DFT results

HSE06 hybrid DFT run on V2Pt3 (space group Cmcm), on the lattice of V2Ni3 finished: calculated VBM–CBM gap = 0.00 eV
mBEEF run on Ga₂B₂N₃As (space group P3m1, no. 156) finished: calculated VBM–CBM gap = 0.00 eV
HSE12s run on CsHgNO₃Cl₂ (space group P6₃/mmc, no. 194) finished: calculated VBM–CBM gap = 5.29 eV; vs observed: band gap = 3.1 eV
SCAN0 run on Bi₂YS₄Cl (space group C2/m, no. 12), P = 1.5 GPa finished: calculated VBM–CBM gap = 3.32 eV